We ran PBE0 on NaNCO (space group R3m) (+1.6% uniaxial strain along [0001]) and found that its theoretical band gap is 6.59 eV.

When HgCd4S4Se (space group I-4m2) is calculated with r2SCAN, the theoretical band gap is 1.14 eV.

We ran HSE06 on YAlN2 (space group R-3m) and found that its theoretical band gap is 1.31 eV.

We ran PBEsol on Y3Si6N11 (space group P4bm) and found that its theoretical band gap is 3.01 eV.

We ran PBE on Bi5Sb3 (space group R3m) and found that its theoretical band gap is 0.00 eV.

We ran PBEsol on BaSiO3 (space group Amm2) (+2% biaxial strain in the (001) plane) and found that its theoretical band gap is 2.65 eV.

When wurtzite indium phosphide (space group P6_3mc) (+1.6% uniaxial strain along [1-100], other dimensions held) is calculated with GW (G₀W₀@PBEsol), the theoretical band gap is 1.08 eV. In the lab, InP (P63mc) shows a band gap of 1.42 eV (nanostructure, 300 K, photoluminescence).

When AgCuIn2 (space group Pmmm) is calculated with PBE, the theoretical band gap is 0.00 eV.

When CuBi2InSe5 (space group P3m1) is calculated with HSEsol (remark: doubtful: the step to a band edge, which was taken from another method's bands, may not hold here), the theoretical band gap is 0.36 eV.

We ran PBE on Mg3ZnO4 (space group P3m1) and found that its theoretical band gap is 2.19 eV.

We ran r2SCAN on ruthenium monosilicide (space group F-43m) and found that its theoretical band gap is 0.37 eV. In experiments on RuSi (P213), the band gap is 0.26 eV (electrical transport).

When YScGaN3 (space group Pm) (on the lattice of YScAlN3) is calculated with PBE, the theoretical band gap is 0.92 eV.